Simulation summary

DFT-PBE predicts that TiV$_{3}$O$_{8}$ in P2/m has a formation energy of -2.57 eV per atom. PBEsol+D3(BJ) predicts that GaAl$_{3}$N$_{4}$ in Pm (remark: doubtful: it includes the strain energy of another functional's geometry) has a formation energy of -1.27 eV per atom. In experiments on WS2 (R3m), the electron affinity is 3.62 eV (film, 1 layer, inverse photoemission with UPS). DFT-r2SCAN gives a nanosheet of WS$_{2}$ in P6$_{3}$/mmc (2 layers thick) an EA of 3.96 eV. DFT-PBE predicts that the CuAlTe$_{2}$ (11$\bar{2}$0) surface in R$\bar{3}$m (8.0 Å thick layer) has an ionization potential of 5.25 eV.